{"compound": "B1 lead telluride", "system": "+1.5% [110] uniaxial strain", "method": "HSE06", "theoretical E_gap [eV]": 1.11, "lab value": "unstrained PbTe (rock salt, Fm-3m): band gap = 0.32 eV (300 K)"}
{"compound": "trigonal strontium hexafluorozirconate", "space_group": "P312", "method": "PET-MAD-S 1.6 (machine-learned potential)", "elastic stiffness constant C44 [GPa]": 33.70, "ν_VRH": 0.260, "aggregate compressional wave velocity VP [km s⁻¹]": 3.517, "speed of sound (shear waves, polycrystal) [km s⁻¹]": 2.003, "θD from elastic constants [K]": 252.7}
{"compound": "NTi2Zn MAX phase", "method": "r2SCAN+SOC", "density of electronic states g(E) within roughly 0.2 eV on either side of the Fermi level [states/eV per atom]": 0.491}
{"compound": "orthorhombic MnO4W", "space_group": "Cmmm", "method": "r2SCAN", "magnetic moment per atom [μB per atom]": 0.00}
{"compound": "hexagonal Li2Ti", "space_group": "P6/mmm", "method": "r2SCAN", "cell volume per atom [Å3/atom]": 16.9}
{"compound": "orthorhombic BaO5SrZn3", "space_group": "Amm2", "method": "WC", "density of electronic states g(E) within roughly 0.2 eV on either side of the Fermi level [states/eV per atom]": 0.094}
{"compound": "tetragonal Mo3W", "space_group": "P4/nmm", "method": "LDA", "remark": "doubtful", "density of electronic states g(E) within roughly 0.2 eV on either side of the Fermi level [states/eV per atom]": 0.534}
{"compound": "Al5AsSb4", "space_group": "R3m", "system": "-0.8% biaxial strain in the (0001) plane", "method": "r2SCAN", "softest optical mode frequency at q = 0 (negative if unstable) [1/cm]": 40.48, "directionally averaged lattice thermal conductivity κL at 300 K [W/m-K]": 36.46, "lattice thermal conductivity κ⊥ (normal to c) at 300 K [W/m-K]": 40.41, "average lattice thermal conductivity of the isotopically pure crystal at 300 K [W/m-K]": 37.37}
{"compound": "hexagonal Gd2GeNi2Si", "space_group": "P-6m2", "method": "r2SCAN", "speed of sound (shear waves, polycrystal) [km s⁻¹]": 2.124, "θD from elastic constants [K]": 267.1}
{"compound": "rhombohedral Se6TiVZr", "space_group": "R3", "method": "HSE06", "density of electronic states g(E) within roughly 0.2 eV on either side of the Fermi level [states/eV per atom]": 0.279, "DOS spin polarization near EF [%]": 50.24, "largest atomic spin magnetic moment [Bohr magnetons]": 1.693}
{"compound": "MgSc2HfO6", "space_group": "R-3", "method": "LDA", "elastic stiffness constant C33 [GPa]": 153.7, "elastic stiffness constant C44 [GPa]": 47.62, "ν_VRH": 0.256, "aggregate compressional wave velocity VP [km s⁻¹]": 6.556, "speed of sound (shear waves, polycrystal) [km s⁻¹]": 3.752, "θD from elastic constants [K]": 548.4}
{"compound": "rhombohedral Al5B2P2Sb5", "space_group": "R3m", "method": "SCAN0", "theoretical lowest direct bandgap [eV]": 0.507}
{"compound": "rhombohedral AsGaInP", "space_group": "R3m", "system": "(0001) in-plane biaxial strain of -4.5%", "method": "r2SCAN", "softest optical mode frequency at q = 0 (negative if unstable) [1/cm]": 40.89}
{"compound": "monoclinic AgAu3Br3I", "space_group": "Cm", "method": "r2SCAN", "formation energy from the elements [eV per atom]": -0.24}
{"compound": "rhombohedral AsInZr2", "space_group": "R3m", "method": "PBEsol", "density of electronic states g(E) within roughly 0.2 eV on either side of the Fermi level [states/eV per atom]": 0.521, "Fermi-surface average of vF [10⁵ m/s]": 3.706}
{"compound": "TlF", "space_group": "P4/nmm", "system": "at 1 GPa", "method": "vdW-DF3-opt2", "theoretical lowest direct bandgap [eV]": 2.774}
{"compound": "cubic Ni2Ta", "space_group": "Fd-3m", "method": "WC", "theoretical E_gap [eV]": 0.00}
{"compound": "Hf2InC MAX phase", "space_group": "P63/mmc", "system": "at 4 GPa", "method": "r2SCAN", "room-temperature resistivity [uOhm cm]": 11.8, "lab value": "Hf2InC (P63/mmc) at ambient pressure: resistivity = 20 μΩ cm (polycrystal, 295 K)"}
{"compound": "orthorhombic AlInN2", "space_group": "Pmn2_1", "method": "HSE06", "theoretical lowest direct bandgap [eV]": 2.197, "lab value": "Al0.5In0.5N (alloy, wurtzite, P63mc): optical gap = 2.56 eV (film, sputtered on sapphire, degenerate n-type 10^20-10^21 cm-3, Burstein-Moss shifted)"}
{"compound": "cubic AlNbO6Pb2", "space_group": "Fm-3m", "method": "HSE06", "remark": "without LO-TO splitting", "highest optical phonon frequency at Γ [1/cm]": 830}
{"compound": "Ge4CuSSe4", "space_group": "R3m", "method": "r2SCAN", "remark": "doubtful: it relaxed to a cell whose proportions differ from the given one's by over 8%", "softest optical mode frequency at q = 0 (negative if unstable) [1/cm]": 20.74}
{"compound": "Y4CS2", "space_group": "Cmmm", "method": "PBEsol", "remark": "without LO-TO splitting", "highest optical phonon frequency at Γ [1/cm]": 421}
{"compound": "Cr2CSn", "space_group": "P63/mmc", "method": "HSE06", "remark": "doubtful", "elastic stiffness constant C44 [GPa]": 68.10, "ν_VRH": 0.241, "aggregate compressional wave velocity VP [km s⁻¹]": 5.668, "speed of sound (shear waves, polycrystal) [km s⁻¹]": 3.309, "θD from elastic constants [K]": 450.1}
{"compound": "tetragonal HgS5Zn4", "space_group": "I-4", "system": "(001) in-plane biaxial strain of +1.6%", "method": "r2SCAN+SOC", "theoretical lowest direct bandgap [eV]": 1.803}
{"compound": "monoclinic Ag2In3LiO6", "space_group": "C2/m", "method": "MACE-MPA-0 (machine-learned potential)", "softest optical mode frequency at q = 0 (negative if unstable) [1/cm]": 53.81}
{"compound": "monoclinic AsCo2S2Sb", "space_group": "P2_1", "method": "PBEsol", "hole effective mass mh* harmonically averaged over directions [m₀]": 0.549, "Voigt–Reuss–Hill shear modulus [GPa]": 102.5, "Young's modulus E in the Hill approximation [GPa]": 249.4, "frequency of the highest optical mode at Γ in the computed cell [1/cm]": 387.2, "excess enthalpy over a mechanical mixture of Pca21 CoAsS and Pca21 CoSbS [meV/atom]": 22.14, "ν_VRH": 0.216}
{"compound": "double perovskite Ba2BiLuO6", "method": "PBEsol", "theoretical E_gap [eV]": 1.81}
{"compound": "trigonal diphosphorus triselenide", "space_group": "P-3m1", "method": "HSE06+D3(BJ)", "theoretical E_gap [eV]": 0.49}
{"compound": "monoclinic S2Se4Ti2W", "space_group": "Cm", "method": "rVV10", "softest optical mode frequency at q = 0 (negative if unstable) [1/cm]": 64.44}
{"compound": "monoclinic F6In2Zr", "space_group": "C2/m", "system": "+1% [100] uniaxial strain", "method": "PBEsol", "softest optical mode frequency at q = 0 (negative if unstable) [1/cm]": 36.10, "average ε∞": 3.321, "polarization-averaged long-wavelength refractive index": 1.822}
{"compound": "cubic C3GeSi4", "space_group": "P-43m", "system": "under biaxial strain of +1.6% in the (001) plane, other dimensions fixed", "method": "HSE03", "theoretical E_gap [eV]": 0.00}
{"compound": "SiC", "space_group": "I212121", "system": "+1% biaxial strain in the (001) plane", "method": "r2SCAN", "softest optical mode frequency at q = 0 (negative if unstable) [1/cm]": 248.7}